First-principles data

| Formula | Symmetry | Method | Result | observed |
|---|---|---|---|---|
| Co₂Pd₃Ni₃ intermetallic | Pmmm | r2SCAN | average DOS within approximately ±0.2 eV of the Fermi level 1.141 states/eV per atom; spin polarization near the Fermi level -76.70 %; Voigt–Reuss–Hill shear modulus 74.11 GPa; Young's modulus E in the Hill approximation 197.0 GPa; maximum local spin moment 2.188 μ_B; isotropic Poisson ratio (VRH) 0.329 | - |
| Fe2B | I4/mcm | PBEsol+SOC | average DOS within approximately ±0.2 eV of the Fermi level 0.840 states/eV per atom; maximum local spin moment 1.682 μ_B; max. abs. orbital moment on a single atom 0.039 μ_B | ordered moment = 1.9 μB (tetragonal CuAl2-type, for Fe) |
| Ba₃RuO₆ (barium ruthenium oxide) | C2/m | r2SCAN | average DOS within approximately ±0.2 eV of the Fermi level 0.500 states/eV per atom; spin polarization near the Fermi level 100 %; maximum local spin moment 1.423 μ_B | - |
| Y2W | I4/mmm | AM05 | average DOS within approximately ±0.2 eV of the Fermi level 1.420 states/eV per atom; mean Fermi velocity ⟨v_F⟩ 3.465 10⁵ m/s | - |